Computed values

According to PET-OMat-S (machine-learned potential), ordered Ga0.5Al0.5Sb (space group P-4m2) (+3% uniaxial strain along [110]) (remark: without LO-TO splitting) has a highest optical phonon frequency at Γ of 310 cm^-1. According to rev-vdW-DF2, a two-dimensional crystal of GeSc2Se4 (-0.75% biaxial strain in its plane) (remark: doubtful) has an ionization potential (IP) of 5.29 eV. At the PBEsol level, Al2NP (space group R3m) (+1% uniaxial strain along [1-100], other dimensions held) shows a softest optical mode frequency at q = 0 (negative if unstable) of 148.7 cm^-1. At the CHGNet 0.3.0 (machine-learned potential) level, ordered Ga0.5Al0.5N (space group Cm) (+1% biaxial strain in the (010) plane) shows a ΔE vs. the undeformed cell of 2.027 meV atom⁻¹ and a direction-averaged in-plane stress σip (positive for tension) of 2.935 GPa. According to LDA, 1T-tin(IV) selenide (-1.5% uniaxial strain along [1-100]) (remark: without LO-TO splitting) has a highest optical phonon frequency at Γ of 248 cm^-1. According to PBE+U, Gd5Co6In11 (space group Cmmm) has a mean atomic volume of 21.1 Å3/atom. At the optB88-vdW level, a two-dimensional crystal of platinum ditelluride (+1% biaxial strain in its plane) shows a ΔE vs. the undeformed cell of 2.406 meV atom⁻¹ and a mean normal membrane stress (tension positive) of 0.807 N/m. According to PET-OMat-S (machine-learned potential), cubic germanium(II) sulfide (space group Fm-3m) (remark: doubtful: it includes the strain energy of another functional's geometry) has a relative total energy (Pnma phase taken as zero) of 49.60 meV atom⁻¹. At the PBE+D3(BJ) level, BiVSe4 (space group P-6m2) shows a mean atomic volume of 23.0 Å3/atom. At the SevenNet-0 (machine-learned potential) level, ordered Ga0.25Al0.75As0.5Sb0.5 (space group P3m1) shows a heat of formation of -0.29 eV/atom. According to PET-OMat-S (machine-learned potential), CsCrP2Se7 (space group C2) (at 2 GPa) has a mean atomic volume of 27.6 Å3/atom. According to LDA, rock-salt indium(III) nitride (space group Fm-3m) (at 10 GPa) has a calculated VBM–CBM gap of 0.58 eV. In experiments on InN (phase not stated), the band gap is 0.7 eV (298 K, low doping, approximate). According to PBE, V4Cu2C (space group Fd-3m) has a mean atomic volume of 11.9 Å3/atom. According to PBE, ordered In0.5Al1.5O3 (space group R32) (R3 order with 38% unlike pairs) (remark: doubtful: it includes the strain energy of another functional's geometry) has a heat of formation of -2.59 eV/atom. According to PBEsol, Lu2Sc2Si3 (space group P-6m2) (at 4 GPa) has an a of 4.410 Å, a lattice parameter c of 9.638 Å, a crystal density of 5.360 g/cm3, a mean NN distance of 2.574 Å, a shortest Si–neighbor distance in the first coordination shell of 2.410 Å and a maximum first-shell bond length around silicon of 2.644 Å. At the GW (G0W0 from PBE) level, ordered Si0.5Ge0.5 (space group P3m1) (+1.6% biaxial strain in the (0001) plane) shows a calculated smallest direct gap of 0.661 eV. At the r2SCAN level, TaNi (space group P4/nmm) (at 7.5 GPa) shows a calculated VBM–CBM gap of 0.00 eV. According to PBEsol+D3(BJ), SC16 GaAs (space group Pa-3) has a heat of formation of -0.18 eV/atom. In the lab, GaAs (zincblende, F-43m) shows a formation enthalpy of -74 kJ/mol. According to SevenNet-l3i5 (machine-learned potential), ScGaO3 (space group C2/m) has a mean atomic volume of 12.2 Å3/atom. According to PBE0@PBE, a two-dimensional crystal of ordered W0.5Mo0.5S1.5Se0.5 (-0.8% uniaxial strain in its plane, at right angles to a shortest lattice vector) has a calculated smallest direct gap of 2.906 eV. According to PBE, MnPtGa (space group P63/mmc) has a magnetic moment per atom of 1.13 μ_B/atom. In the lab, MnPtGa (P63/mmc) shows a net moment of 1.1 μB/atom (saturated by a field of about 0.5 T along c, from 2 to 50 K, by magnetometry, on a single crystal). According to mBJ, ordered Sc0.5In0.25Al0.25N (space group R-3m) has a calculated VBM–CBM gap of 2.34 eV. At the r2SCAN level, ordered Ba0.5Sr0.5Ti0.5Zr0.5O3 (space group Pmmm) shows a calculated VBM–CBM gap of 2.74 eV. According to SevenNet-0 (machine-learned potential), ordered InP0.5Sb0.5 (space group P3m1) (at 1 GPa) has a mean atomic volume of 30.6 Å3/atom. At the HSE06@PBE level, ordered In0.5Al0.5Sb (space group Cm) (-1.5% biaxial strain in the (010) plane) shows a calculated VBM–CBM gap of 1.00 eV. According to PBEsol, Ta2O5 (space group Cmmm) (+2% biaxial strain in the (100) plane) has an a of 3.796 Å, a b of 13.27 Å, a lattice parameter c of 3.945 Å, a crystal density of 7.382 g/cm3, a mean NN distance of 1.951 Å and a shortest Ta–neighbor distance in the first coordination shell of 1.917 Å. Measurements on unstrained Ta2O5 (phase not stated) find a density of 8.2 g/cm³ (printed as specific gravity). According to PBEsol, CuZn2O3 (space group P63mc) has a mean atomic volume of 11.7 Å3/atom. According to r2SCAN, carborundum (space group P-6m2) has a G_VRH of 173.1 GPa, a Young's modulus (Voigt–Reuss–Hill average) of 404.8 GPa, a C11 of 502.8 GPa, a C12 of 88.50 GPa and a C13 of 26.23 GPa. When SiC (phase not stated) is measured, the shear modulus is 169 GPa (296 K, listed among synthetic fibers) and the Young's modulus is 450 GPa (bulk form). According to rVV10, YScIn2N4 (space group R-3m) (remark: doubtful: it includes the strain energy of another functional's geometry) has a heat of formation of -0.82 eV/atom. According to PBE, wurtzite GaN (space group P63mc) (+1.5% biaxial strain in the (0001) plane, other dimensions held) has a me* of 0.14 m_0. In experiments on unstrained GaN (P63mc), the electron mass is 0.22 m_e (300 K, experimental literature value). According to HSE06@PBE, Ag2SeBr6 (space group Fm-3m) has a calculated smallest direct gap of 2.091 eV. At the EAM (force field) level, CoPtNi2 (space group P2/m) shows a mean atomic volume of 11.6 Å3/atom.